Computed values

r²SCAN+rVV10 predicts that a (0001)-oriented surface of 3R graphite (carbon) (terminated by C over C) has a work function Φ of 4.31 eV. Measurements on C (graphite (HOPG), P63/mmc) find a work function of 4.56 eV ((0001) face, UPS secondary electron cut-off).
r2SCAN predicts that BaNd₂CoS₅(101) surface (I4/mcm) (terminated by a half-occupied layer of S over Nd, from the bulk band edges) (remark: 4f levels left out) has a valence band maximum below the vacuum level of 5.61 eV.
PBE0 gives the aluminum–vacancy complex (Al_Si–Vac_O) in α-quartz silica a transition level ε(+1/−1) measured from the VBM of 4.28 eV.
r²SCAN+rVV10 with HSE06 band edges predicts that a mercury vacancy defect in ordered Hg₀.₅Zn₀.₅Te (P-4m2) (remark: further charges may be stable) has a transition level ε(0/−2) measured from the VBM of 0.15 eV and a transition level ε(0/−2) measured down from the CBM of 0.82 eV.